lithium manganese arsenide (LiMnAs) in Pnma
functional: r²SCAN+rVV10
maximum local magnetic moment: 3.89 μ_B
volume magnetization μ_0M: 0.00 T
energy of the lowest non-ferromagnetic order relative to the ferromagnetic state: -400 meV per magnetic atom
experimental value: LiMnAs (P4/nmm): ordered moment = 3.72 μB (for Mn, at 1.6 K, by neutron diffraction, on a powder)

LiNiS2 in I-42d
functional: DFT-r2SCAN
maximum local magnetic moment: 1.19 μ_B
volume magnetization μ_0M: 0.00 T

radium magnesium rhenium oxide (Ra2MgReO6) in Fm-3m
functional: DFT-r2SCAN
maximum local magnetic moment: 0.48 μ_B
volume magnetization μ_0M: 0.08 T
abs((N_↑ − N_↓)/(N_↑ + N_↓)) at E_F: 100 %
energy of the lowest non-ferromagnetic order relative to the ferromagnetic state: 15 meV per magnetic atom

cesium cadmium chromium chloride (Cs2CdCrCl6) in I4/mmm
functional: r²SCAN+rVV10
maximum local magnetic moment: 3.41 μ_B
volume magnetization μ_0M: 0.17 T
energy of the lowest non-ferromagnetic order relative to the ferromagnetic state: 11 meV per magnetic atom

Cs3CoO3(O2) in Immm
functional: r²SCAN+U
maximum local magnetic moment: 2.81 μ_B
volume magnetization μ_0M: 0.00 T
energy of the lowest non-ferromagnetic order relative to the ferromagnetic state: -18 meV per magnetic atom

MnFeCo in P4/nmm
functional: DFT-r2SCAN
remark: the magnetic order is undecided
maximum local magnetic moment: 3.47 μ_B
volume magnetization μ_0M: 0.00 T
abs((N_↑ − N_↓)/(N_↑ + N_↓)) at E_F: 0.0 %
energy of the lowest non-ferromagnetic order relative to the ferromagnetic state: -9 meV per magnetic atom

Hf5TaGa4 in P4/m
functional: DFT-r2SCAN
maximum local magnetic moment: 0.10 μ_B
volume magnetization μ_0M: 0.03 T
abs((N_↑ − N_↓)/(N_↑ + N_↓)) at E_F: 5 %
energy of the lowest non-ferromagnetic order relative to the ferromagnetic state: 1.6 meV per magnetic atom

chromium cobalt arsenide (CrCoAs) in P-62m
functional: DFT-r2SCAN
maximum local magnetic moment: 3.13 μ_B
volume magnetization μ_0M: 1.25 T
abs((N_↑ − N_↓)/(N_↑ + N_↓)) at E_F: 44 %
energy of the lowest non-ferromagnetic order relative to the ferromagnetic state: 36 meV per magnetic atom

Ti-Bi compound Ti3Bi in P4/mmm
functional: r²SCAN+rVV10
maximum local magnetic moment: 1.07 μ_B
volume magnetization μ_0M: 0.00 T
abs((N_↑ − N_↓)/(N_↑ + N_↓)) at E_F: 0.0 %
energy of the lowest non-ferromagnetic order relative to the ferromagnetic state: -61 meV per magnetic atom

thallium manganese palladium fluoride (Tl2MnPdF6) in P4/mmm
functional: r²SCAN+U
maximum local magnetic moment: 4.17 μ_B
volume magnetization μ_0M: 0.00 T
energy of the lowest non-ferromagnetic order relative to the ferromagnetic state: -206 meV per magnetic atom

U2NSe2 in Pnma
functional: r²SCAN+rVV10
maximum local magnetic moment: 2.02 μ_B
volume magnetization μ_0M: 0.51 T
abs((N_↑ − N_↓)/(N_↑ + N_↓)) at E_F: 100 %
energy of the lowest non-ferromagnetic order relative to the ferromagnetic state: 47 meV per magnetic atom

Tb2MnSbO7 in Imma
functional: r²SCAN+U+rVV10
remark: 4f moments left out
maximum local magnetic moment: 3.41 μ_B
volume magnetization μ_0M: 0.00 T
energy of the lowest non-ferromagnetic order relative to the ferromagnetic state: -1 meV per magnetic atom

Mn-Rh-Ir compound MnRhIr in P4mm
functional: DFT-r2SCAN
maximum local magnetic moment: 3.52 μ_B
volume magnetization μ_0M: 0.00 T
abs((N_↑ − N_↓)/(N_↑ + N_↓)) at E_F: 0.0 %
energy of the lowest non-ferromagnetic order relative to the ferromagnetic state: -359 meV per magnetic atom

SrCa3MnO5 in P21/m
functional: r²SCAN+U
maximum local magnetic moment: 4.29 μ_B
volume magnetization μ_0M: 0.00 T
energy of the lowest non-ferromagnetic order relative to the ferromagnetic state: -6 meV per magnetic atom

scandium manganese germanide (ScMnGe) in P-62m
functional: DFT-r2SCAN
maximum local magnetic moment: 3.55 μ_B
volume magnetization μ_0M: 0.00 T
abs((N_↑ − N_↓)/(N_↑ + N_↓)) at E_F: 0.0 %
energy of the lowest non-ferromagnetic order relative to the ferromagnetic state: -54 meV per magnetic atom

Cs2RbGdCl6 in P21/c
functional: r²SCAN+rVV10
remark: the magnetic order is undecided
maximum local magnetic moment: 6.94 μ_B
volume magnetization μ_0M: 0.23 T
energy of the lowest non-ferromagnetic order relative to the ferromagnetic state: 0.0 meV per magnetic atom

strontium rhenium oxide (Sr2ReO5) in C2/m
functional: DFT-r2SCAN
remark: the magnetic order is undecided
maximum local magnetic moment: 0.32 μ_B
volume magnetization μ_0M: 0.00 T
abs((N_↑ − N_↓)/(N_↑ + N_↓)) at E_F: 0.0 %
energy of the lowest non-ferromagnetic order relative to the ferromagnetic state: -2 meV per magnetic atom

LiNiSnO4 in Imma
functional: DFT-r2SCAN
maximum local magnetic moment: 0.86 μ_B
volume magnetization μ_0M: 0.15 T
energy of the lowest non-ferromagnetic order relative to the ferromagnetic state: 2 meV per magnetic atom

lithium manganese chloride (Li2MnCl6) in P42/mnm
functional: DFT-PBE
maximum local magnetic moment: 2.73 μ_B
volume magnetization μ_0M: 0.18 T
energy of the lowest non-ferromagnetic order relative to the ferromagnetic state: 1 meV per magnetic atom

FeOF in Pmn21
functional: DFT-PBEsol
maximum local magnetic moment: 3.20 μ_B
volume magnetization μ_0M: 0.00 T
energy of the lowest non-ferromagnetic order relative to the ferromagnetic state: -334 meV per magnetic atom
experimental value: FeOF (tetragonal, P42/mnm): ordered moment = 4.8 μB (for Fe, neutron diffraction)

galaxite (MnAl2O4)
functional: r²SCAN+U
maximum local magnetic moment: 4.01 μ_B
volume magnetization μ_0M: 0.00 T
energy of the lowest non-ferromagnetic order relative to the ferromagnetic state: -28 meV per magnetic atom
experimental value: ordered moment = 3.3 μB (spinel, for Mn, neutron diffraction)

NaPbNbTcO6 in Cm
functional: DFT-HSE06
maximum local magnetic moment: 1.66 μ_B
volume magnetization μ_0M: 0.00 T
energy of the lowest non-ferromagnetic order relative to the ferromagnetic state: -84 meV per magnetic atom

Ca3Fe2O5Cl2 in I4/mmm
functional: r²SCAN+U+rVV10
maximum local magnetic moment: 3.76 μ_B
volume magnetization μ_0M: 0.00 T
energy of the lowest non-ferromagnetic order relative to the ferromagnetic state: -328 meV per magnetic atom

ordered NbSe1.5S0.5 in P3m1
functional: r²SCAN+rVV10
remark: the magnetic order is undecided
maximum local magnetic moment: 0.53 μ_B
volume magnetization μ_0M: 0.15 T
abs((N_↑ − N_↓)/(N_↑ + N_↓)) at E_F: 62 %
energy of the lowest non-ferromagnetic order relative to the ferromagnetic state: 2 meV per magnetic atom

zinc manganese telluride (ZnMn2Te4) in Fd-3m
functional: DFT-r2SCAN
maximum local magnetic moment: 4.13 μ_B
volume magnetization μ_0M: 0.49 T
abs((N_↑ − N_↓)/(N_↑ + N_↓)) at E_F: 99 %

tantalum molybdenum chloride (TaMoCl7) in P42/mmc
functional: r²SCAN+U
maximum local magnetic moment: 2.09 μ_B
volume magnetization μ_0M: 0.00 T
energy of the lowest non-ferromagnetic order relative to the ferromagnetic state: -45 meV per magnetic atom

rubidium copper cobalt chloride (Rb2CuCoCl6) in I4/mmm
functional: r²SCAN+rVV10
maximum local magnetic moment: 2.42 μ_B
volume magnetization μ_0M: 0.00 T

CsCr3O8 in C2/m
functional: DFT-r2SCAN
maximum local magnetic moment: 2.23 μ_B
volume magnetization μ_0M: 0.00 T
energy of the lowest non-ferromagnetic order relative to the ferromagnetic state: -14 meV per magnetic atom

AlB2-type UB2
functional: DFT-r2SCAN
remark: the magnetic order is undecided
maximum local magnetic moment: 1.02 μ_B
volume magnetization μ_0M: 0.42 T
abs((N_↑ − N_↓)/(N_↑ + N_↓)) at E_F: 20 %
energy of the lowest non-ferromagnetic order relative to the ferromagnetic state: 2 meV per magnetic atom

cubic perovskite BaRuO3 in Pm-3m
functional: r²SCAN+rVV10
maximum local magnetic moment: 1.22 μ_B
volume magnetization μ_0M: 0.40 T
abs((N_↑ − N_↓)/(N_↑ + N_↓)) at E_F: 60 %
energy of the lowest non-ferromagnetic order relative to the ferromagnetic state: 23 meV per magnetic atom
experimental value: saturation moment per atom = 0.16 μB (3C cubic perovskite)

dysprosium yttrium iron oxide (DyYFe2O6) in Pmc21
functional: r²SCAN+U
remark: 4f moments left out
maximum local magnetic moment: 3.94 μ_B
volume magnetization μ_0M: 0.00 T
energy of the lowest non-ferromagnetic order relative to the ferromagnetic state: -206 meV per magnetic atom

(NH4)2NaVF6 in Fm-3m
functional: DFT-r2SCAN
remark: the magnetic order is undecided
maximum local magnetic moment: 1.53 μ_B
volume magnetization μ_0M: 0.00 T
energy of the lowest non-ferromagnetic order relative to the ferromagnetic state: 0.0 meV per magnetic atom